{"compound": "AgCuCl₂", "space_group": "P3m1", "system": "(11-20)-oriented surface, 7.9-Å-thick slab", "method": "GGA-PBE", "mean distance to the nearest neighbour [Å]": 2.334, "distance between the film's outermost nuclei [Å]": 6.202, "shortest distance between two atoms [Å]": 2.223}
{"compound": "ordered PbSe₀.₅S₀.₅", "system": "freestanding sheet", "method": "GGA-PBEsol", "ionization potential [eV]": 4.39}
{"compound": "LiAlO₂", "space_group": "P4₁2₁2", "system": "(001)-oriented surface, 4.7-Å-thick slab", "method": "GGA-PBE", "remark": "doubtful: it includes the strain energy of another functional's geometry", "surface energy [J/m²]": 1.61}
{"compound": "ordered BaTe₀.₅S₀.₅", "space_group": "P4/mmm", "method": "optB88-vdW", "mean electron mass [electron masses]": 0.33}
{"compound": "InAlS₃", "space_group": "R-3", "system": "Cd_In, Cd doping level: 12.5%", "method": "GGA-PBE", "lattice constant a [Å]": 6.343, "lattice constant c [Å]": 17.32, "mean distance from the doped site to its 6 nearest neighbours [Å]": 2.717, "change in volume per atom [%]": 0.118}
{"compound": "ScBiSb₂Se₂Te₄", "system": "freestanding sheet", "method": "SCAN", "remark": "doubtful", "electron affinity [eV]": 4.63}
{"compound": "GaP", "system": "(110)-oriented surface, 17.3-Å-thick slab", "method": "MS2", "ionization potential [eV]": 5.57, "experimental value": "ionisation energy 6.01 eV ((110) face)"}
{"compound": "B₂SbAs", "space_group": "P-4m2", "method": "r²SCAN+D3(BJ)", "volume [Å³ per atom]": 15.7}
{"compound": "CuPt-ordered In₀.₅Ga₀.₅P", "space_group": "R3m", "system": "(11-20)-oriented surface, 4.0-Å-thick slab", "method": "LDA", "remark": "doubtful: it includes the strain energy of another functional's geometry", "surface energy [J/m²]": 0.68}
{"compound": "AgHF₂", "space_group": "R-3m", "system": "(10-10)-oriented surface, 8.9-Å-thick slab", "method": "LDA", "theoretical smallest direct gap [eV]": 0.756}
{"compound": "CdZn₃Se₂STe", "space_group": "Cmm2", "method": "PBE+D3(BJ)", "mean electron mass [electron masses]": 0.09}
{"compound": "Pb2ZrTiO6", "space_group": "Pmm2", "system": "Tl substituting for Pb, 1 in 8", "method": "GGA-PBEsol", "substitution energy [eV]": 1.92}
{"compound": "ZrSeTe", "system": "Y substituting for Zr in a sheet, 14.3% Y", "method": "GGA-PBEsol", "height between the outermost atoms [Å]": 3.440, "mean distance from the doped site to its 6 nearest neighbours [Å]": 2.910, "change in area per atom [%]": 1.704}
{"compound": "orthorhombic PtSi", "space_group": "Pnma", "system": "(100) surface, 8.4 Å film", "method": "GGA-PBEsol", "density of states within about 0.2 eV of the Fermi level [states/eV per atom]": 0.356}
{"compound": "B2 CuPd", "space_group": "Pm-3m", "system": "Mn substituting for Cu, 1 in 16", "method": "GGA-PBEsol", "net spin moment of the cell [μB]": 4.561, "largest spin moment on one atom [μB]": 3.726}
{"compound": "wurtzite ZnTe", "system": "(10-10)-oriented surface, 14.8-Å-thick slab", "method": "PBE0@PBE", "ionization potential [eV]": 5.99, "experimental value": "ZnTe (cubic): ionisation energy 5.76 eV (298 K, photoelectric threshold)"}
{"compound": "cubic TaC", "system": "neutral Vac_C, 32-site supercell", "method": "GGA-PBE", "density of states within about 0.4 eV of the Fermi level [states/eV per atom]": 0.323}
{"compound": "C54 TiSi₂", "system": "(001)-oriented surface, 12.7-Å-thick slab", "method": "r²SCAN", "work function [eV]": 3.65, "experimental value": "TiSi2 (Fddd): work function 3.95 eV"}
{"compound": "Al4Sb2AsBi", "space_group": "I-42m", "method": "PET-OMAD-S (machine-learned potential)", "bulk modulus [GPa]": 51}
{"compound": "VS₂", "space_group": "P-3m1", "system": "freestanding sheet, 3L", "method": "r²SCAN+rVV10", "work function [eV]": 5.67}
{"compound": "CaCd₂C₃N₆", "space_group": "C2/m", "system": "(010)-oriented surface, 10.7-Å-thick slab", "method": "GGA-PBEsol", "surface energy [J/m²]": 0.46}
{"compound": "TaVP₂", "space_group": "Imm2", "system": "(100)-oriented surface, 8.0-Å-thick slab", "method": "GGA-PBEsol", "density of states within about 0.2 eV of the Fermi level [states/eV per atom]": 0.836}
{"compound": "HfCoSi", "system": "(110) film, about 8 Å thick (on the ordered crystal's own axes)", "method": "GGA-PBE", "work function [eV]": 3.74}
{"compound": "Li₂Pt₃B", "space_group": "P4₃32", "system": "(001)-oriented surface, 10.1-Å-thick slab", "method": "GGA-PBEsol", "density of states within about 0.2 eV of the Fermi level [states/eV per atom]": 0.268}